A sheet of ScOI was studied in HISS, where its calculated largest energy gap near the Fermi level equals 3.568 eV and its calculated occupied-unoccupied gap equals 3.568 eV. Within HISS, Co substituting for Mo in MoO3-II (P21/m) (1 in 8) is found to have a calculated largest energy gap near the Fermi level of 3.034 eV, a calculated occupied-unoccupied gap of 3.034 eV, a M_tot per cell of 3 μB and a maximum spin magnetic moment on a single atom of 1.204 μB. Experimentally, undoped MoO3 (Pnma) has an optical gap of 3.05 eV (approximate). Zn substituting for Ga in In2GaN3 (Cc) (1 in 6) was studied in DFT-HSE06, where its calculated largest energy gap near the Fermi level equals 1.166 eV and its calculated occupied-unoccupied gap equals 0.000 eV. The point defect Rh(Sn) in rutile SnO2 (1 of 16 replaced) was studied in DFT-HSE06, where its calculated largest energy gap near the Fermi level equals 2.013 eV, its calculated occupied-unoccupied gap equals 2.013 eV, its M_tot per cell equals 1 μB and its maximum spin magnetic moment on a single atom equals 0.641 μB. Measurements on SnO2 (P42/mnm) find a band gap of 3.5 eV (n-type electrode). The point defect Ge(In) (site 1 of 2) in In2GaAl5N8 (No. 8) (1 of 4 replaced) was studied in DFT-HSE06, where its calculated largest energy gap near the Fermi level equals 3.025 eV and its calculated occupied-unoccupied gap equals 0.000 eV. Within DFT-HSE06, a neutral Au-on-S antisite in CsAu3S2 (P-3m1) (36-atom cell) is found to have a calculated largest energy gap near the Fermi level of 1.891 eV and a calculated occupied-unoccupied gap of 0.000 eV. Ga2AlP3 (No. 6) was studied in DFT-HSE06, where its calculated largest energy gap near the Fermi level equals 2.282 eV and its calculated occupied-unoccupied gap equals 2.282 eV. In6AlP6Sb (No. 160) was studied in PBE0, where its calculated largest energy gap near the Fermi level equals 0.550 eV and its calculated occupied-unoccupied gap equals 0.550 eV. The point defect Se(S)^{0} (site 2 of 5) in Zn8S5SeTe2 (No. 156) (48-site supercell) was studied in DFT-HSE06, where its calculated largest energy gap near the Fermi level equals 1.286 eV and its calculated occupied-unoccupied gap equals 1.286 eV. Rb substituting for Ra (5-fold site) in Ra2CaBi2 (Cc) (1 in 12) was studied in DFT-HSE06, where its calculated largest energy gap near the Fermi level equals 1.028 eV and its calculated occupied-unoccupied gap equals 0.000 eV. Within DD-r2SCANH, the point defect As(S) (6-fold site) in RaMg2S3 (No. 71) (1 of 27 replaced) (remark: doubtful) is found to have a calculated largest energy gap near the Fermi level of 2.000 eV. The point defect Mg(Hg) in cinnabar-type HgTe (Mg doping level: 16.7%) was studied in HSEsol, where its calculated largest energy gap near the Fermi level equals 1.002 eV and its calculated occupied-unoccupied gap equals 1.002 eV. When undoped HgTe (F-43m) is measured, the band gap is 0.0 eV (300 K). BaTiO3 (Amm2) was studied in DFT-PBEsol, where its calculated largest energy gap near the Fermi level equals 2.146 eV and its calculated occupied-unoccupied gap equals 2.146 eV. Experiment gives BaTiO3 (P4mm) a band gap of 3.05 eV (ceramic, 298 K). Br substituting for I (site 1 of 2) in CoI3 (C2/m) (1 in 24) was studied in rVV10, where its calculated largest energy gap near the Fermi level equals 0.468 eV and its calculated occupied-unoccupied gap equals 0.468 eV. Within DFT-HSE06, the point defect V(Na)^{0} (site 2 of 4) in Na4TiO4 (No. 2) (36-site supercell) is found to have a calculated largest energy gap near the Fermi level of 4.077 eV, a calculated occupied-unoccupied gap of 0.388 eV, a M_tot per cell of 1 μB and a maximum spin magnetic moment on a single atom of 0.527 μB. Within DFT-PBEsol, the point defect Hg(Cd) (next to 4 S) in CdZn2S2Se (No. 8) (1 of 6 replaced) is found to have a calculated largest energy gap near the Fermi level of 1.117 eV and a calculated occupied-unoccupied gap of 1.117 eV. Y3Sc3In2N8 (No. 6) was studied in DD-r2SCANH, where its calculated largest energy gap near the Fermi level equals 1.694 eV and its calculated occupied-unoccupied gap equals 1.694 eV. Within DD-r2SCANH, the point defect Te(I) in AuI (No. 67) (1 of 16 replaced) is found to have a calculated largest energy gap near the Fermi level of 1.255 eV, a calculated occupied-unoccupied gap of 0.876 eV, a M_tot per cell of 1 μB and a maximum spin magnetic moment on a single atom of 0.439 μB. The point defect Ga(Ge) in Cu2ZnGeS2Se2 (No. 42) (Ga doping level: 20%) was studied in DFT-HSE06, where its calculated largest energy gap near the Fermi level equals 1.167 eV and its calculated occupied-unoccupied gap equals 0.000 eV. In the lab, Cu2ZnGeS2Se2 (alloy, I-4) shows a band gap of 1.69 eV (film, external quantum efficiency edge). The point defect W(Ge) in beta-NaFeO2-type ZnGeN2 (1 of 8 replaced) was studied in DFT-HSE06, where its calculated largest energy gap near the Fermi level equals 2.340 eV, its calculated occupied-unoccupied gap equals 0.391 eV, its M_tot per cell equals 2 μB and its maximum spin magnetic moment on a single atom equals 0.959 μB. In the lab, undoped ZnGeN2 (Pna21) shows a band gap of 3.2 eV (powder, diffuse reflectance at room temperature). CsCu3O2 (No. 164) was studied in DFT-HSE06, where its calculated largest energy gap near the Fermi level equals 2.886 eV and its calculated occupied-unoccupied gap equals 2.886 eV. The point defect V(As)^{0} (site 1 of 2) in MnHfAs2O8 (No. 119) (36-site supercell) was studied in r2SCAN+rVV10 (remark: not the ground state), where its calculated largest energy gap near the Fermi level equals 0.572 eV and its calculated occupied-unoccupied gap equals 0.000 eV. Within DFT-PBEsol, the point defect P(As) (site 1 of 2) in Al5As2Sb3 (No. 8) (1 of 6 replaced) is found to have a calculated largest energy gap near the Fermi level of 0.977 eV and a calculated occupied-unoccupied gap of 0.977 eV. The point defect V(Zn)^{0} (site 2 of 4) in ZnSe (No. 160) (32-site supercell) was studied in r2SCAN+D3(BJ), where its calculated largest energy gap near the Fermi level equals 1.867 eV and its calculated occupied-unoccupied gap equals 0.000 eV. In the lab, undoped ZnSe (cubic, F-43m) shows a band gap of 2.8 eV.